First-principles data

## rhombohedral Bi₂Pd₂ScLa [R3m, No. 160], temperature: 300, bands: hse06
Boltzmann transport with scattering in proportion to the density of states (r²SCAN's bands fitted to HSE06's, with spin-orbit coupling) results
thermoelectric power of the undoped compound at 300 K, with relaxation time inversely proportional to the density of states: 258 μV/K

## monoclinic AuBiO₂ [P2₁/m, No. 11]
DD-RSH-CAM with spin-orbit coupling results
calculated DD-RSH-CAM Eg(min. direct) − Eg(fundamental): 0.61 eV

## Pd6TeS8 [Fm-3m], (110) surface
r²SCAN+rVV10 results
surface energy γ: 0.70 J/m²

## orthorhombic Sr₆GeN₂Se [Pmn2₁, No. 31]
HSE06 results
magnetization M: 0.00 μ_B/atom

## monoclinic Zn₂Zr₄O [C2/m, No. 12]
r2SCAN results
E_f: -1.02 eV/atom

## antiperovskite InSc₃B [Pm3̄m, No. 221], spin-paired calculation
r2SCAN results
E_f: -0.49 eV/atom

## BTe [P63/mmc]
HSE06+D3 results
V/N: 19.5 Å3/atom

## trigonal Au (gold) [P3̄c1, No. 165]
r2SCAN results
crystallographic density Dx: 18.42 g/cc
formation energy with respect to competing phases: 21 meV atom⁻¹
cohesive energy per atom: 3.40 eV/atom
DOS at EF: 0.29 per eV per atom
measured: Au (Fm-3m): cohesive energy 3.78 eV per atom (at 0 K); Au (fc cubic, Fm-3m): density 19.3 g/cm³ (293 K)

## rhombohedral SnYGeSi₆O [R3̄m, No. 166]
r2SCAN results
magnetization M: 0.00 μ_B/atom

## γ-cobalt(II) orthosilicate
r2SCAN results
E_f: -1.89 eV/atom
measured: Co2SiO4 (olivine, Pnma): formation enthalpy -1412 kJ/mol (298.15 K)

## monoclinic W₄Sc₃CoY₄O₂₄(010) surface [Cc, No. 9], spin-paired calculation
r²SCAN+rVV10 results
surface energy γ: 1.78 J/m²

## cubic Al₂NiZr₃N(110) surface [Fd3̄m, No. 227], spin-paired calculation
r2SCAN results
surface energy γ: 2.16 J/m²

## LaNdRhIrO6 [R3], (10-14) surface
r2SCAN results
remark: may be polar
surface energy γ: 1.46 J/m²

## monoclinic Al₅Nb [C2/m, No. 12]
r2SCAN results
crystallographic density Dx: 3.91 g/cc
cohesive energy per atom: 4.21 eV/atom
DOS at EF: 0.405 per eV per atom

## Be2Ge3O8 [Pmn21]
r2SCAN results
crystallographic density Dx: 5.43 g/cc
formation energy with respect to competing phases: 52 meV atom⁻¹
cohesive energy per atom: 5.36 eV/atom

## InAlP2 [I-42d]
DD-RSH-CAM with spin-orbit coupling results
calculated DD-RSH-CAM Eg(min. direct) − Eg(fundamental): 0.00 eV

## ε-dititanium nitride [P4₂/mnm, No. 136]
r2SCAN results
V/N: 12.3 Å3/atom
measured: volume 12.37 Å³/atom (diffraction)

## cubic AgBa₂P [Fm3̄m, No. 225], temperature: 600, bands: hse06, carriers: holes, doping: 19
AMSET without the carriers' screening of phonons (r²SCAN's bands fitted to HSE06's, with spin-orbit coupling) results
μp at 600 K from AMSET: 58 cm² V⁻¹ s⁻¹
hole mobility μh at 600 K along the second-highest-mobility axis (AMSET): 58 cm² V⁻¹ s⁻¹
POP share of the total hole scattering rate at 600 K (pure crystal): 90 %
hole POP scattering rate at 600 K (undoped crystal): 84.8 per ps
μh (p = 10¹⁹ cm⁻³, 600 K, AMSET): 55 cm² V⁻¹ s⁻¹
σ (p = 10¹⁹ cm⁻³, 600 K, AMSET): 88 S/cm

## tetragonal NbZr₆Y₅N₁₂(110) surface [P4/mmm, No. 123]
PBEsol results
surface energy γ: 1.18 J/m²

## CoNi3P8 [R-3], spin-orbit: if heavy
isotropic Eliashberg theory in r²SCAN results
superconducting transition temperature from isotropic Eliashberg theory: 2.3 K

## rhombohedral PtFe₃BaSb₁₂(112̄0) surface [R3̄, No. 148], spin-paired calculation
r2SCAN results
remark: may be polar
surface energy γ: 0.99 J/m²

## tetragonal Al₅GaSc₂(112) surface [P4/mmm, No. 123]
r²SCAN+rVV10 results
E_vac − EF: 4.36 eV

## (OF2)(SF6) [P21]
r²SCAN+rVV10 results
crystallographic density Dx: 2.55 g/cc
formation energy with respect to competing phases: 33 meV atom⁻¹
cohesive energy per atom: 2.67 eV/atom

## orthorhombic CdPd₄Si₃ [Pmn2₁, No. 31]
r2SCAN results
modulus of rigidity: 43 GPa
Young's modulus (Y): 118 GPa

## cubic V₂Ba₃SeS₇ [I2₁3, No. 199], temperature: 300
Boltzmann equation in PET-MAD, on a structure that the potential relaxed and DFT didn't results
mean frequency-normalised phonon linewidth at 300 K from MLIP-based Boltzmann transport: 8.61 %

## hexagonal CdTi₂N [P6₃/mmc, No. 194]
r2SCAN results
E_f: -1.12 eV/atom

## rhombohedral Zn₁₇La₂ [R3̄m, No. 166]
r2SCAN results
E_f: -0.30 eV/atom
measured: formation enthalpy -473 kJ/mol (give or take 0.036, at 298 K, by solution calorimetry in tin)

## orthorhombic TaAuAgCsTe₄ [Ama2, No. 40]
r2SCAN results
magnetization M: 0.00 μ_B/atom

## monoclinic VNbTe₂Cl₆O₂F₈ [Cm, No. 8]
r²SCAN+rVV10 results
E_f: -2.10 eV/atom

## monoclinic ThK₂Cl₆ [C2/c, No. 15]
r²SCAN+rVV10 results
E_f: -2.51 eV/atom

## Zr4Mo3Re5 [P-6m2]
r2SCAN results
crystallographic density Dx: 12.38 g/cc
formation energy with respect to competing phases: 11 meV atom⁻¹
cohesive energy per atom: 6.68 eV/atom
DOS at EF: 0.85 per eV per atom

## 2H-SiC [P63mc]
HSE06 results
calculated minimum direct band gap: 5.06 eV
measured: SiC (3C, F-43m): smallest direct gap 6.0 eV (298 K)